First-principles data

Experiment gives Ti5Ge3 (P63/mcm) a band gap of 0 eV (metallic, no gap). According to DFT-PBEsol, Ti5Ge3 in I4/mcm, No. 140 has a calculated band gap of 0.00 eV.
When NbAs (I41md) is measured, the band gap is 0 eV (a metal, no gap). According to DFT-PBEsol, NbAs in Pmmn has a calculated band gap of 0.00 eV.
At the r2SCAN+rVV10 level, (H3O)6Sn2SbCl18·24H2O in P-1, No. 2 (NM calculation) shows a calculated band gap of 0.00 eV.
According to r2SCAN+rVV10, HgS8 in P1, No. 1 (NM calculation) has a calculated band gap of 1.24 eV.
In the lab, MnF2 (phase not stated) shows a band gap of 9.9 eV (polymorph uncertain). According to DFT-HSE06, fluorite-type MnF2 has a calculated band gap of 5.31 eV.
According to DFT-HSE06, MoB6O12 in R-3 has a calculated band gap of 4.18 eV.
According to DFT-HSE06, BiDy3Rb4O8 in P6_3/mmc, No. 194 (remark: 4f levels left out) has a calculated band gap of 3.81 eV.
At the DFT-r2SCAN level, Mg7Lu in P-43m, No. 215 shows a calculated band gap of 0.00 eV.
At the DFT-r2SCAN level, Ta2Ce2C3 in R-3m, No. 166 shows a calculated band gap of 0.00 eV.
According to r2SCANh, V7NbAg7GdO8F32 in P1, No. 1 has a calculated band gap of 1.24 eV.
According to DFT-HSE06, In10Ca9Ge12O48 in F222, No. 22 has a calculated band gap of 3.92 eV.
At the DFT-HSE06 level, G-La2Si2O7 in P21/c shows a calculated band gap of 6.94 eV.
At the DFT-HSE06 level, ZnCuAgSiTe4 in I-4, No. 82 shows a calculated band gap of 1.46 eV.
According to DD-r2SCANH with spin-orbit coupling, chalcopyrite CuBSe2 has a calculated band gap of 2.37 eV.
At the DFT-HSE06 level, AlCsAs2Se5 in P1, No. 1 shows a calculated band gap of 2.24 eV.
At the DFT-r2SCAN level, Sc5La2Ba3O13 in P4/mmm, No. 123 shows a calculated band gap of 0.00 eV.
According to r2SCAN+rVV10, Nb6I13F in Aea2, No. 41 has a calculated band gap of 0.70 eV.
According to DD-r2SCANH with spin-orbit coupling, SnZn3O2F6 in P2/m, No. 10 has a calculated band gap of 6.65 eV.
According to HSEsol, Cd3Mg5TlSe9 in P1, No. 1 has a calculated band gap of 0.85 eV.
According to r2SCANh, GaZn10CuS12 in P3, No. 143 has a calculated band gap of 2.75 eV.
According to HSE06+D3, Cs4Na3SrSbTe3 in C2/m has a calculated band gap of 2.16 eV.
According to r2SCAN+rVV10, Li2TeCl6 in P-31m has a calculated band gap of 2.92 eV.
According to HSE06+D3, In3YN4 in I-42m, No. 121 has a calculated band gap of 1.89 eV.
Measurements on Si0.5Ge0.5 (alloy, amorphous) find an optical gap of 1.45 eV (film, hydrogenated a-Si,Ge:H, about 50 at.% Ge, glow discharge, Tauc plot). At the G0W0 with spin-orbit coupling level, zinc-blende GeSi in F-43m shows a calculated band gap of 1.19 eV.